First-principles data

When CsTlNb2O7 (P4/mmm) (on the lattice of CsBiNb2O7) is calculated with GGA-PBEsol, the calculated band gap is 0.00 eV.
We ran GGA-PBEsol on trigonal InGaP₂ (No. 156) (shear strain of +5.4% between the [11̄00] and [112̄0] directions) and found that its calculated band gap is 0.42 eV. In the lab, unstrained InGaP2 (phase not stated) shows a band gap of 1.8 eV.
When zinc-blende SiGe (under 2 GPa pressure) is calculated with GW (G0W0@PBE), the calculated band gap is 0.98 eV. When Si0.5Ge0.5 (alloy, amorphous) is measured, the optical gap is 1.43 eV (film, hydrogenated a-Si,Ge:H, about 50 at.% Ge, magnetron sputtered, Tauc plot).
When monoclinic Cd₆S₃Se₂Te (No. 8) is calculated with GGA-PBE, the calculated band gap is 0.43 eV.
We ran HSE06 on In2ZrN2S2 (P-6m2) and found that its calculated band gap is 0.00 eV.
We ran GW (G0W0@LDA) on trigonal YGaAlN₃ (No. 156) (keeping the InGaAlN₃ lattice) and found that its calculated band gap is 2.83 eV.
We ran HSE06@PBE on B4 magnesium monoxide and found that its calculated band gap is 5.07 eV. Experimentally, MgO (rocksalt, Fm-3m) has a band gap of 7.5 eV (direct).
We ran HSE06@PBE on hexagonal Ca₅ZnO₆ (No. 187) (under biaxial strain of -1.5% in the (0001) plane) and found that its calculated band gap is 3.86 eV.
We ran PBE+D3(BJ) on chalcopyrite copper aluminium disulphide (No. 122) and found that its calculated band gap is 1.76 eV. When it is measured, the band gap is 3.5 eV (chalcopyrite, direct).
We ran PBE0@PBE on orthorhombic HfSn₃O₈ (No. 21) (under biaxial strain of -0.75% in the (001) plane) and found that its calculated band gap is 5.01 eV.
When a two-dimensional structure of SnPtS₄ is calculated with HSE06, the calculated band gap is 2.17 eV.
When cubic perovskite barium metastannate (under uniaxial strain of -1.5% in the [001] direction, other dimensions fixed) is calculated with PBE0@PBE, the calculated band gap is 2.91 eV. As measured, unstrained BaSnO3 (perovskite, Pm-3m) has a band gap of 3.1 eV.
We ran GGA-PBE on Cd4Te3Se (P-43m) (+1.8% shear strain between [001] and [110]) and found that its calculated band gap is 0.57 eV.
When orthorhombic TaTiWMo (No. 59) is calculated with GGA-PBEsol, the calculated band gap is 0.00 eV.
When tetragonal RbKCl₂ (No. 123) (uniaxially strained by +0.5% along [100]) is calculated with GW (G0W0@PBE), the calculated band gap is 7.66 eV.
We ran HSE06@PBE on ferroelectric lithium metatantalate (under biaxial strain of +2.4% in the (112̄0) plane) and found that its calculated band gap is 5.45 eV. In experiments on unstrained LiTaO3 (R3c), the optical gap is 4.64 eV (single crystal, optical absorption).
We ran HSE06@PBE on monoclinic HfSi₃O₈ (No. 3) (under biaxial strain of +0.75% in the (001) plane) and found that its calculated band gap is 6.62 eV.
When Zr2Ta3C2N3 (I4mm) is calculated with LDA, the calculated band gap is 0.00 eV.
When tetragonal Pb₂HfRuO₆ (No. 87) (under biaxial strain of +2.4% in the (110) plane, other dimensions fixed) is calculated with GGA-PBEsol, the calculated band gap is 0.00 eV.
When Ga3PAs2 (Imm2) (on the lattice of In3PAs2) is calculated with HSE06+D4, the calculated band gap is 0.00 eV.
We ran WC on trigonal ScGaN₂ (No. 156) and found that its calculated band gap is 2.17 eV.
We ran HSE06@PBE on In4SeS3 (P1) (+1.5% biaxial strain in the (001) plane, other dimensions held) and found that its calculated band gap is 1.87 eV.
When hexagonal LiCaGa (No. 187) (under biaxial strain of -0.8% in the (0001) plane) is calculated with r²SCAN, the calculated band gap is 0.00 eV.
We ran GGA-PBE on BN (Fmm2) and found that its calculated band gap is 3.43 eV. Measurements on BN (hexagonal, P63/mmc) find a band gap of 6.4 eV (approximate).